First-principles data

- SrCa2LaIr [P4/mmm]: r2SCAN+rVV10 electronic DOS in a window of about ±0.2 eV centered on the Fermi energy 0.696 states/eV per atom
- BaScPd$_{2}$Ga$_{2}$ [P$\bar{3}$m1, #164]: PBEsol resistivity ρ at 300 K 42.2 uOhm cm
- KRbMgZn$_{2}$Se$_{4}$ [Cm, #8]: SevenNet-l3i5+D3(BJ) (machine-learned potential) volume 25.1 Å3/atom
- ZrPt$_{2}$S$_{2}$Se$_{4}$ [Cm, #8]: PET-OMAD-S+D3(BJ) (machine-learned potential) G$_{H}$ 27.34 GPa, Young's modulus E in the Hill approximation 70.22 GPa, ν$_{VRH}$ 0.284
- Hf6TaNbAl4 [C2/m]: PBEsol compression modulus 131 GPa
- ordered AuTlI$_{1.5}$Br$_{2.5}$ [P1, #1], -1.5% biaxial strain in the (001) plane: r2SCAN+rVV10 strain energy 1.226 meV/atom, average of the two in-plane principal stresses (tension taken as positive) -0.398 GPa
- Sc2HfN [Immm], +2.4% biaxial strain in the (001) plane: HSE06 volume 18.8 Å3/atom
- ordered Ba$_{0.75}$Sr$_{0.25}$C$_{2}$ [C2, #5]: r2SCAN+D3(BJ)-ATM (remark: doubtful: it includes the strain energy of another functional's geometry) formation enthalpy -0.17 eV atom⁻¹
- Ba2ZrTiO6 [Fm-3m], +1.5% uniaxial strain along [111]: PBEsol computed band-gap energy 2.32 eV; vs observed: unstrained Ba2ZrTiO6 (alloy, Pm-3m): band gap = 3.3 eV (diffuse reflectance)
- ordered Ga$_{0.5}$Al$_{0.5}$N [P2/m, #10]: PBEsol computed lowest direct band-gap energy E$_{dir}$ 2.428 eV
- TiPdAu$_{2}$ [Pmmn, #59]: EAM (force field) G$_{H}$ 31.50 GPa, Young's modulus E in the Hill approximation 88.25 GPa, ν$_{VRH}$ 0.401, v$_{L}$ (polycrystal) 3.761 km s⁻¹, polycrystalline shear wave velocity 1.530 km s⁻¹, elastic-constant Debye temperature T$_{D}$ 200.9 K
- AlInSi2S6 [Cm], -1.2% uniaxial strain along [100]: r2SCAN+D3(BJ) a 11.98 Å, b-axis lattice constant 3.468 Å, lattice parameter c 10.01 Å, volumetric mass density 3.118 g/cm^3, avg. NN distance r$_{NN}$ 2.212 Å, smallest first-neighbour distance of indium 2.648 Å
- hafnium diantimonide [I4/mcm, #140]: HSEsol volume 23.0 Å3/atom; vs observed: HfSb2 (Pnnm): volume = 24.00 Å³/atom (diffraction)
- ordered Ba$_{0.5}$Ca$_{0.5}$ZnPb [P$\bar{3}$m1, #164]: PET-OMAD-S (machine-learned potential) volume 27.6 Å3/atom
- Sn5Ge4Pb3 [P3m1]: r²SCAN electronic DOS in a window of about ±0.4 eV centered on the Fermi energy 0.149 states/eV per atom
- ordered MgSe$_{0.5}$Te$_{0.5}$ [P4/mmm, #123]: MACE-MPA-0 (machine-learned potential) volume 23.8 Å3/atom
- NaBr3 [P-1]: optB86b-vdW (remark: doubtful) electron effective mass m* 0.42 m₀
- SrCu$_{2}$Zn [R$\bar{3}$m, #166]: vdW-DF-cx electronic DOS in a window of about ±0.2 eV centered on the Fermi energy 0.454 states/eV per atom, mean carrier speed at the Fermi energy 7.136 10⁵ m/s
- ordered MnFeHf$_{0.5}$Zr$_{0.5}$Si$_{2}$ [C222, #21]: AM05 magnetic moment per atom 0.75 μB/atom
- ordered Sc$_{0.4}$In$_{0.4}$Al$_{0.2}$N [R3m, #160]: HSE06 volume 11.2 Å3/atom
- InAl$_{3}$BiAs$_{3}$ [Pm, #6]: r²SCAN volume 26.3 Å3/atom
- CsVOBr$_{2}$Cl$_{2}$ [C2, #5]: N12-SX volume 31.0 Å3/atom
- VH$_{4}$O$_{2}$Br$_{2}$ [C2/m, #12]: RS-DDH (remark: not the ground state) computed band-gap energy 4.72 eV
- ordered In$_{0.8}$Al$_{0.2}$As$_{0.6}$Sb$_{0.4}$ [R3m, #160], +0.75% biaxial strain in the (0001) plane: PBEsol volume 29.9 Å3/atom
- Ta$_{2}$V$_{2}$WCr [P4mm, #99]: PET-OMat-S (machine-learned potential) volume 15.2 Å3/atom
- ordered Cd$_{0.75}$Hg$_{0.25}$SbP [R3m, #160]: r²SCAN highest Γ-point phonon frequency of the simulation cell 255.2 cm-1
- Cs$_{2}$LiInCl$_{6}$ [P$\bar{3}$m1, #164]: r2SCAN-L orientationally averaged effective hole mass (harmonic average) 1.966 m₀
- MgHg4Te5 [R3m]: r²SCAN (remark: without LO-TO splitting) maximum zone-center phonon frequency (no LO-TO splitting) 253 cm-1
- BaSn2S3 [C2/c]: PBEsol ε$_{s}$ 13.4
- Sr$_{2}$BaAl [P4mm, #99]: LDA electronic DOS in a window of about ±0.2 eV centered on the Fermi energy 0.961 states/eV per atom, mean carrier speed at the Fermi energy 2.657 10⁵ m/s
- Li$_{2}$BiAsO$_{6}$ [C2, #5]: SevenNet-0 (machine-learned potential) compression modulus 75 GPa
- RbAsH$_{2}$ [Imm2, #44]: PBE0 computed band-gap energy 3.06 eV